Simulation summary

## BiSbTe<sub>4</sub> (C2/m)
PET-OMAD-S (machine-learned potential) results
formation energy from the elements: -0.08 eV/atom

## CNTi<sub>2</sub> (P-3m1), (10-10) surface plane, 7.8 Å film
GGA-PBE results
surface formation energy: 2.36 J/m^2

## InGaZnO<sub>4</sub> (IGZO) (R3m), substitutional N on the O site (N<sub>O</sub>) (next to 1 Ga and 3 Zn), 1 in 16
GGA-PBE results
total spin moment per cell: 0.999 μ_B
largest atomic spin magnetic moment: 0.371 μ_B

## HfO<sub>4</sub>Sn (Cmmm), neutral Hf vacancy defect (Vac<sub>Hf</sub>), 24-atom cell, from the pure elements
MACE-MPA-0 (machine-learned potential) results
formation energy: 16.99 eV

## Al<sub>5</sub>InSb<sub>6</sub> (P2), substitutional Hg on the Al site (Hg<sub>Al</sub>) (site 3 of 3), 1 in 10
GGA-PBEsol results
energy of substitution: 0.77 eV

## NiFe (R-3m), (11-20) surface, 3.7 Å film
GGA-PBEsol results
near-E<sub>F</sub> spin polarization: -66.68 %
largest atomic spin magnetic moment: 2.870 μ_B

## C<sub>5</sub>Si<sub>4</sub>Sn (R3m), neutral C vacancy defect (Vac<sub>C</sub>) (site 4 of 5), 40-atom cell, from the pure elements
GGA-PBEsol results
formation energy: -0.06 eV

## Pb<sub>2</sub>Se<sub>2</sub>SnTe (Immm), (100) surface plane, 8.7 Å film
WC results
ionization energy: 4.12 eV

## Al<sub>2</sub>GaO<sub>6</sub>Sc (Cm)
GGA-PBE results
volumetric mass density: 4.271 g/cc
average nearest-neighbor distance ⟨d<sub>NN</sub>⟩: 1.893 Å
cell parameter a: 11.17 Å
lattice parameter b: 3.002 Å
lattice parameter c: 6.379 Å
β (conventional cell): 105.9 °

## Ca3NP (Pm-3m)
GGA-PBEsol results
cell parameter a: 4.673 Å
volumetric mass density: 2.689 g/cc
average nearest-neighbor distance ⟨d<sub>NN</sub>⟩: 2.530 Å
mean separation ⟨d⟩ between phosphorus and its 12 closest neighbors: 3.304 Å
measured: a = 4.73 Å (diffraction)

## PtGe<sub>2</sub> (platinum digermanide) (Pnnm), (001) surface plane, 11.7 Å film
GGA-PBEsol results
average nearest-neighbor distance ⟨d<sub>NN</sub>⟩: 2.462 Å
distance between the top and bottom atomic planes of the slab: 9.999 Å
separation of the closest pair of atoms: 2.421 Å

## rock-salt CaO (Fm-3m)
GGA-PBE results
calculated bandgap: 3.66 eV
measured: band gap = 7.0 eV (NaCl type, approximate value)

## AlN<sub>3</sub>Sc<sub>2</sub> (I4/mmm), (001) surface plane, 19.6 Å film
r2SCAN+rVV10 results
ionization energy: 3.22 eV

## fcc La (Fm-3m), (001) surface, 5.1 Å film
r²SCAN results
work function Φ: 2.63 eV
measured: La (P63/mmc): work function = 3.5 eV (photoelectric measurement)

## SrPb2F6 (P-3m1)
GLLB-SC results
remark: doubtful
electron effective mass m*: 1.08 m₀

## GeP<sub>2</sub>Si (Cm), (010) surface plane, 8.6 Å film
GGA-PBEsol results
electronic density of states near the Fermi level (within about 0.2 eV): 0.247 states/eV per atom